Computed values

ordered ZnS0.5Se0.5 (space group Cm) | DFT-PBEsol | volume per atom: 21 Å³ per atom
CoCu (space group P-6m2) | DFT-PBE | volume per atom: 12 Å³ per atom
ordered Cd0.5Zn0.5S (space group P-4m2), at 4.5 GPa | DFT-PBEsol | volume per atom: 21 Å³ per atom
In3AsSb2 (space group I-4m2), +1.5% isotropic strain within the (100) plane | DFT-PBEsol | volume per atom: 33 Å³ per atom
ordered InP0.5Sb0.5 (space group P-4m2) | MACE-MPA-0+D3(BJ) (machine-learned potential) | volume per atom: 30 Å³ per atom
Sc3InGa2N6 (space group P3m1) | PET-OMAD-S (machine-learned potential) | volume per atom: 13 Å³ per atom
ordered Ba0.5Ca0.5F2 (space group R-3m) | PET-MAD-S 1.6 (machine-learned potential) | volume per atom: 17 Å³ per atom
zinc-blende HgSe (space group F-43m), +2.4% isotropic strain within the (001) plane | Stillinger-Weber (force field) | volume per atom: 29 Å³ per atom; vs experimental value: unstrained HgSe (F-43m): volume 28.07 Å³/atom (diffraction)
CuAu-ordered In0.5Ga0.5Sb (space group P-4m2) | AM05 | volume per atom: 32 Å³ per atom
ordered Mg0.5Zn0.5O (space group R-3m) | DFT (LDA) | volume per atom: 9 Å³ per atom
FePd (space group R-3m) | SevenNet-0 (machine-learned potential) | volume per atom: 14 Å³ per atom
orthorhombic Ba2LaCu3O7, uniaxially strained by +3% along [001] | DFT-PBEsol | volume per atom: 14 Å³ per atom
SnC (space group P6_3mc) | revTPSS | volume per atom: 16 Å³ per atom
MnCo2 (space group P-3m1), at 2.5 GPa | DFT (LDA) | volume per atom: 10 Å³ per atom
IrCuAl5 (space group Cm) | DFT-PBEsol | volume per atom: 15 Å³ per atom
TiSeTe (space group P-6m2), -1.5% isotropic strain within the (0001) plane | rev-vdW-DF2 | volume per atom: 24 Å³ per atom
Tl2SbBi (space group P4/mmm) | DFT (LDA) | volume per atom: 29 Å³ per atom
CaCd2Zn3O6 (space group P3m1) | PET-OMat-S (machine-learned potential) | volume per atom: 15 Å³ per atom
HfGeSi4N8 (space group I-4), uniaxially strained by +1.5% along [001] | GFN1-xTB (tight binding) | volume per atom: 11 Å³ per atom
ordered In0.6Ga0.4P0.4As0.6 (space group R3m) | SevenNet-0 (machine-learned potential) | volume per atom: 26 Å³ per atom
MgGe2PbO5 (space group P3m1) | rVV10 | volume per atom: 15 Å³ per atom
PdSe (space group P63/mmc), -1% uniaxial strain along [0001] | PET-OMAD-S (machine-learned potential) | volume per atom: 18 Å³ per atom; vs experimental value: unstrained PdSe (P42/mbc): volume 19.50 Å³/atom (153 K, diffraction)
ordered Sn0.1Si0.4Ge0.5 (space group I-4), uniaxially strained by -1% along [001] | DFT-PBEsol | volume per atom: 23 Å³ per atom
CaAgZn (space group C2/m), +0.75% isotropic strain within the (001) plane | WC | volume per atom: 21 Å³ per atom